SnNbS4, isolated sheet | GGA-PBEsol | lattice parameter a 3.489 Å | lattice parameter b 6.404 Å | avg. NN distance rNN 2.483 Å | separation of the outermost nuclei along the surface normal 2.891 Å
fcc iridium, at 4.5 GPa | RPBE | density of states N(E) averaged over approximately EF ± 0.2 eV 0.967 states/eV per atom | average Fermi velocity 7.554 10⁵ m/s | orientationally averaged unscreened plasma frequency 10.41 eV | ⟨ρλ⟩ (orientational average) 3.735 10⁻¹⁶ Ω m²; vs experimental value: Ir (Fm-3m): product of resistivity and mean free path 3.8 10⁻¹⁶ Ω m² (film, 295 K, by Fuchs' model, Fuchs-Sondheimer fit of resistivity against thickness)
CoRb3O3 [#14] | r²SCAN | total magnetic moment per atom 0.00 μB per atom
MgCdZn2O4 [P3m1] | MACE-MPA-0 (machine-learned potential) | lowest zone-center optical phonon frequency (negative if imaginary) 48.75 cm⁻¹
Bi2GdO4I [#123], at 2 GPa | GGA-PBEsol | dilatation ΔV/V -2.823 %
Ge8SSe7 [#6], +2.4% strain along [010], no Poisson relaxation | rev-vdW-DF2 | theoretical direct gap Eg,dir 0.870 eV
GaInSSe [#187], +0.75% equibiaxial strain in (0001) | PBE+D3(BJ) | lowest zone-center optical phonon frequency (negative if imaginary) 20.26 cm⁻¹
K2ZrMoS6 [P4/mmm], at 6 GPa | GGA-PBEsol | volume per atom 21.5 A^3/atom